Calculated properties

We ran r2SCAN+D3 on CrB-type nickel monoboride and found that its heat of formation is -0.26 eV/atom. Experiment gives it a formation enthalpy of -46.4 kJ/mol (orthorhombic, 298 K). When full-Heusler Cu2MnIn is calculated with PBE0, the heat of formation is -0.13 eV/atom. When osmium dioxide [P4_2/mnm, No. 136] is calculated with r2SCAN, corrected for spin-orbit coupling, the heat of formation is -1.08 eV/atom. Experimentally, OsO2 (P42/mnm) has a formation enthalpy of -294.6 kJ/mol (tetragonal, 298 K). We ran r2SCAN+D4 on calcite-type VBO3 [R-3c] and found that its lattice parameter a is 4.612 Å and its c is 14.468 Å. Experimentally, it has a = 4.573, c = 14.32 Å (diffraction).